DFT results

LDA run on CaY2Te3, slab cut parallel to the (010) plane, ≈9 Å thick, Ca → Sr substitution at the outermost Ca sites finished: calculated band gap = 0.00 eV
HSE06 run on Ga2NP (Cm, no. 8), neutral Li in an interstitial position (Li(i)), vs. pure elements, 24 atoms/cell (remark: doubtful: it includes the strain energy of another functional's geometry) finished: defect formation energy = 0.70 eV
r2SCAN run on CdHg4SeS3Te (C222, no. 21) finished: density = 7.130 g/cm³, mean distance to the nearest neighbour = 2.604 Å, lattice constant a = 6.123 Å, lattice constant b = 30.25 Å, lattice constant c = 6.124 Å, mean distance from Se to its 4 nearest neighbours = 2.663 Å
r2SCAN+SOC run on HfZrSn (P-62m), (10-10) surface, 13.3 Å film (remark: doubtful: it includes the strain energy of another functional's geometry) finished: surface energy = 1.91 J/m2
HSE06+D3(BJ) run on HfSn3SSe7 (P3m1, no. 156), neutral Se-site vacancy (VSe) (site 4 of 7), 36-atom simulation cell finished: calculated widest gap near the Fermi level = 1.000 eV, calculated gap between filled and empty levels = 1.000 eV
MACE-MPA-0 (machine-learned potential) run on Ta3Al2 (P4/mbm) finished: volume = 17.0 Å³/atom
PET-OMat-S+D3(BJ) (machine-learned potential) run on MgGa2Se2Te2 (C2, no. 5) finished: volume = 28.1 Å³/atom
HSE06 run on Ti2Ag (I4/mmm), (101) surface, 8.4 Å film (remark: doubtful: it includes the strain energy of another functional's geometry) finished: surface energy = 2.07 J/m2
PBE0@PBE run on orthorhombic GeS (Pnma), sheet, 2 layers finished: calculated smallest direct gap = 2.696 eV; vs observed: bulk GeS (Pnma): smallest direct gap 1.59 eV (single crystal, 295 K, photoreflectance)
HSE06 run on Sc2Co3Si (P63/mmc, no. 194), (10-10) face, film thickness 12.9 Å finished: calculated band gap = 0.00 eV
r2SCAN+D3(BJ)-ATM run on HfGaS (P4/nmm, no. 129), neutral S self-interstitial (S(i)), vs. pure elements, 48 atoms/cell (remark: doubtful: it includes the strain energy of another functional's geometry) finished: defect formation energy = 1.12 eV
LDA run on CoNi3Cu2 (P4mm, no. 99), (110) face, film thickness 7.0 Å finished: net moment = 0.53 μB/atom
PBEsol run on CoNi3Al2 (P4mm), Si substituting for Al (next to 4 Co and 4 Ni), 1 in 8 finished: substitution energy = -0.55 eV
HSE06 run on GaAl2N3 (I-4m2, no. 119), (100) face, film thickness 4.7 Å finished: calculated band gap = 2.69 eV; vs observed: GaAl2N3 (alloy, P63mc): band gap 4.87 eV (film, optical transmittance and reflectance)
HSE06 run on AgCuF6 (R-3, no. 148), Cd-on-Cu substitution (CdCu), substituted fraction x = 1/4 finished: calculated widest gap near the Fermi level = 1.010 eV, calculated gap between filled and empty levels = 0.000 eV, net spin moment of the cell = 1 μB, largest spin moment on one atom = 1.238 μB
PBEsol+D3(BJ) run on InAl5As5Sb (Pm, no. 6), Si-on-As substitution (SiAs) (site 2 of 5), substituted fraction x = 1/20 (remark: doubtful: it includes the strain energy of another functional's geometry) finished: substitution energy = 1.64 eV